Rb4NiO4 (C2/m, No. 12) by PET-OMat-S (machine-learned potential) -> lowest optical phonon frequency at Γ (imaginary shown as negative) 60.89 cm-1
Ge4SSeTe2 (R3m, No. 160), R3m ordering, 40% unlike pairs by PBEsol -> ΔE relative to the R3m ordered structure (20% unlike pairs) -1.859 meV/atom
SrMoS4 (I4_1/amd, No. 141), ε_biax = +4.5% in the (001) plane, all other strains zero by HSE06 -> calculated energy gap 2.0 eV
Nb5CrMn4 (P4/mmm, No. 123), (001) plane strained biaxially by -4.5% by PET-OMat-S (machine-learned potential) -> E_strain 82.60 meV/atom, mean biaxial stress (tension positive) -20.90 GPa
LaIrSi (P2_13, No. 198), P = 0.5 GPa by PBEsol -> mean atomic volume 21 Å^3/atom; vs lab value: LaIrSi (P213) at ambient pressure: volume = 21.47 Å³/atom (diffraction)
TaHg3 (P-6m2, No. 187), constrained to the TaAu3 lattice by HSE06 -> Debye characteristic temperature from elastic data 243.3 K
C7H13Cl2N (P2_12_12_1, No. 19), P = 0.5 GPa by PBEsol+D3 -> mean atomic volume 8 Å^3/atom; vs lab value: C7H13Cl2N (P212121) at ambient pressure: volume = 9.96 Å³/atom (293 K, diffraction)
C28H18N6 (P-1, No. 2) by r2SCAN+D3(BJ) -> mean atomic volume 10 Å^3/atom; vs lab value: volume = 10.11 Å³/atom (273 K, diffraction)